Calculated properties

[r²SCAN+rVV10] In (C2/m): mean atomic volume = 26.0 Å3/atom; vs lab value: In (I4/mmm): volume 26.14 Å³/atom (diffraction)
[r²SCAN+rVV10] NaAg₃Te₄ (Pnma): mean atomic volume = 27.0 Å3/atom
[r2SCAN] CsCN₃H₄ (Pnma): mean atomic volume = 11.3 Å3/atom
[r²SCAN+rVV10] AgScS₂ (P3m1), no spin: mean atomic volume = 20.6 Å3/atom
[r²SCAN+rVV10] Cu₂Ga₄Te₇ (C2): mean atomic volume = 28.5 Å3/atom
[r2SCAN] Ca₂TlGe₂ (P4/mbm): mean atomic volume = 25.3 Å3/atom
[r²SCAN+rVV10] V₂O₅ (P321): mean atomic volume = 17.3 Å3/atom; vs lab value: V2O5 (Pmmn): volume 12.91 Å³/atom (diffraction)
[PBE] SrNiPbSn (Cmcm): mean atomic volume = 26.1 Å3/atom